Calculated properties

| compound | symmetry | system | functional | remark | computed band gap [eV] | lab value |
|---|---|---|---|---|---|---|
| rock-salt NaI (1 1 0) | - | 11.3-Å-thick slab | HSE06 | - | 4.17 | bulk NaI (Fm-3m): band gap = 5.96 eV (from Wannier series limit, n=1 and 2 lines, optical exciton series) |
| Mg4ZnS5 | C2/m | (100) surface, 5.3 Å film | HSE06@PBE | - | 2.52 | - |
| SnAlY2Ge2 | C2/m | - | PBE | - | 0.00 | - |
| 4H-SiC | P63mc | (10-10) surface, 10.7 Å film, hydrogen-capped | PBE0@PBE | - | 4.22 | bulk SiC (4H polytype, P63mc): band gap = 3.26 eV |
| SnGeSb2 (1 1 0) | I-42d | 5.7-Å-thick slab | r2SCAN | - | 0.00 | - |
| B1 PbTe (0 0 1) | - | 9.7-Å-thick slab | HSE06 | - | 1.21 | bulk PbTe (rock-salt, Fm-3m): band gap = 0.3 eV |
| ZnCdSrAs2 (11-20) | P3m1 | 8.6-Å-thick slab | PBEsol | - | 0.57 | - |
| SnO2 (0001) | P3221 | 10.4-Å-thick slab | HSE06@PBE | - | 3.34 | bulk SnO2 (rutile, P42/mnm): band gap = 3.8 eV (powder, UV-vis-NIR diffuse reflectance) |
| wurtzite-derived β-GaCuO2 (1 0 0) | - | 13.3-Å-thick slab | BLYP | - | 0.24 | bulk GaCuO2 (Pna21): band gap = 1.47 eV (powder, diffuse reflectance absorption edge) |
| GaAlIn2O6 | Cm | - | HSE06@PBE | - | 3.81 | - |
| Li4OI2 | I4/mmm | - | PBE+D3(BJ) | - | 4.25 | - |
| TaNbO5 | C2/m | - | HSE06 | - | 3.17 | - |
| wurtzite ZnSe | P63mc | (10-10) surface, 3.4 Å film | HSE06@PBE | - | 3.33 | bulk ZnSe (wurtzite, P63mc): band gap = 2.83 eV |
| FeCo | Pm-3m | - | AM05 | doubtful | 0.00 | FeCo (phase not stated): band gap = 0 eV (metallic, no gap) |
| orthorhombic tridymite (SiO2) | C2221 | (1 1 0)-oriented surface, 13.2-Å-thick slab | PBEsol | - | 1.39 | bulk SiO2 (phase not stated): band gap = 9.0 eV (indirect) |
| CdMg3F8 | P2/m | - | HSE06@PBE | - | 6.95 | - |
| SiGe | C2/c | (001) surface, 8.3 Å film, hydrogen-capped | HSE06@PBE | - | 2.07 | Si0.5Ge0.5 (alloy, amorphous): optical gap = 1.45 eV (film, hydrogenated a-Si,Ge:H, about 50 at.% Ge, glow discharge, Tauc plot) |
| rhombohedral NbNaO3 (11-20) | R3c | 10.8-Å-thick slab | PBE | - | 2.66 | bulk NbNaO3 (Pbcm): band gap = 3.4 eV (photoconductivity) |
| wurtzite AlAs | P63mc | (10-10) surface, 10.4 Å film | HSE03 | - | 2.03 | bulk AlAs (F-43m): band gap = 2.17 eV (300 K, indirect) |
| TaNbAs4 | Cm | (010) surface, 8.4 Å film | r2SCAN | - | 0.00 | - |
| wurtzite SnC | P63mc | (11-20) surface, 7.1 Å film, hydrogen-capped | PBE0@PBE | - | 4.27 | - |
| Sn2ZrS6 | - | nanosheet | LDA | - | 0.84 | - |
| AlAgCl4 | C2/m | nanosheet, N = 2 layers | rev-vdW-DF2 | - | 2.98 | - |
| Al2GaInO6 | Cm | - | LDA | - | 2.88 | - |
| epsilon-Ti2N | P42/mnm | (001) surface, 6.0 Å film | LDA | - | 0.00 | - |
| SrZn2AsSb | P3m1 | (11-20) surface, 6.5 Å film | PBEsol | - | 0.59 | - |
| SnMg2Ge5O8 | Pm | - | PBEsol | - | 1.03 | - |
| α-GeSe | Pnma | - | rev-vdW-DF2 | - | 0.62 | band gap = 1.1 eV (orthorhombic, indirect) |
| Ga3AlY2N6 | P1 | - | PBE | - | 2.50 | - |
| ZrSSe | P3m1 | - | HSE06@PBE | - | 1.42 | ZrSSe (alloy, P-3m1): band gap = 1.32 eV (optical absorption) |
| ferroelectric TaLiO3 (11-20) | - | 5.1-Å-thick slab | PBEsol | - | 3.90 | bulk TaLiO3 (R3c): band gap = 4.7 eV |
| ScInN2 (11-20) | P3m1 | 7.1-Å-thick slab | AM05 | - | 1.50 | - |